1. NaTiSSe in Pmm2, (001) in-plane biaxial strain of +2%: r2SCAN largest atomic spin magnetic moment 0.926 Bohr magnetons
2. Ti2ZnSn in Pmmm: PBE bulk elastic modulus 106 GPa
3. Sc4AlN5 in R-3m: PBEsol atomic volume 10.6 Å³ per atom
4. tin(IV) oxide in P3_221: WC (remark: doubtful: it includes the strain energy of another functional's geometry) ΔE relative to Fd-3m -120.4 meV/atom
5. H12CuSnN2O6 in P-1, (100) in-plane biaxial strain of -3%: PBEsol+D3(BJ) net magnetic moment μ 0.05 μ_B/atom
6. Cd4Bi6ICl in C2: PET-OMat-S (machine-learned potential) lowest zone-centre optic mode frequency (negative when imaginary) 11.34 1/cm
7. GaAlAs2 in P3m1, -0.8% biaxial strain in the (0001) plane: GW (G0W0 from PBE) calculated energy gap 1.60 eV
8. ZrNb3O8 in Cmmm: PBE calculated energy gap 0.00 eV
9. MgCdZn2O4 in R3m, (11-20) in-plane biaxial strain of +2.25%: MACE-MPA-0+D3(BJ) (machine-learned potential) atomic volume 13.4 Å³ per atom
10. cobalt monotelluride in P6_3/mmc, (0001) in-plane biaxial strain of -0.75%: PBE unit-cell parameter a 3.882 Å, lattice parameter c 5.332 Å, calculated density 8.904 g/cm3, nearest-neighbor distance averaged over all atoms 2.608 Å, minimum first-shell coordination distance d_min of Te 2.608 Å, first-shell Te bond distance (max.) 2.608 Å; vs experimental value: unstrained CoTe (B8, P63/mmc): density 8.77 g/cm³; unstrained CoTe (NiAs type, P63/mmc): a = 3.89, c = 5.36 Å
11. WMoS4, two-dimensional structure, under an in-plane biaxial strain of +1.5%: HSEsol ionization potential 6.26 eV
12. GeS in P63mc: r2SCAN+rVV10 (remark: doubtful: it relaxed to a cell whose proportions differ from the given one's by over 8%) atomic volume 23.3 Å³ per atom; vs experimental value: GeS (Pnma): volume 20.54 Å³/atom (diffraction)
13. germanous oxide, two-dimensional structure: PBEsol ionization potential 5.61 eV
14. Y3Sc4N7 in Cm, -2% biaxial strain in the (001) plane: SevenNet-l3i5 (machine-learned potential) strain energy 12.74 meV/atom, mean in-plane normal stress in the tension-positive convention -8.038 GPa
15. GeSi5 in P3m1, uniaxial [0001] strain of -1%: PBE calculated lowest direct bandgap 1.047 eV
16. TaOs2Al in Fm-3m: PBEsol lowest zone-centre optic mode frequency (negative when imaginary) 163.4 1/cm
17. LuGaO3 in P63/mmc, -0.8% biaxial strain in the (11-20) plane: PBE mean in-plane normal stress in the tension-positive convention -2.110 GPa
18. sudburyite (palladium monoantimonide) in P6_3/mmc, +4.5% biaxial (10-10) strain at constant perpendicular cell length: PBE nearest-neighbor distance averaged over all atoms 2.846 Å, minimum first-shell coordination distance d_min of Sb 2.846 Å, first-shell Sb bond distance (max.) 2.867 Å
19. Sr2HfZrO6 in Fm-3m: PBEsol unit-cell parameter a 8.239 Å, calculated density 6.425 g/cm3, nearest-neighbor distance averaged over all atoms 2.230 Å, minimum first-shell coordination distance d_min of Sr 2.913 Å, first-shell Sr bond distance (max.) 2.913 Å
20. theta-aluminum(III) oxide, (001) in-plane biaxial strain of +1.5%: GW (G0W0 from PBEsol) calculated energy gap 6.80 eV; vs experimental value: unstrained Al2O3 (θ, C2/m): band gap 7.4 eV
21. Fe8PtNi3 in P-3m1, +1.5% uniaxial strain along [0001]: PBEsol atomic volume 11.7 Å³ per atom
22. ZrHf5C6 in C2/m: MACE-MPA-0 (machine-learned potential) E_form -1.00 eV atom⁻¹
23. NbVMoO8 in Cm, uniaxial [001] strain of -1%: PET-OMat-S (machine-learned potential) strain energy 0.402 meV/atom, σ (uniaxial, tension positive) -0.907 GPa
24. scandium orthoaluminate in Pm-3m: r2SCAN calculated density 4.238 g/cm3, nearest-neighbor distance averaged over all atoms 1.954 Å, unit-cell parameter a 3.609 Å, shortest Al–X distance (X any atom) 1.804 Å; vs experimental value: ScAlO3 (perovskite, Pnma): density 4.28 g/cm³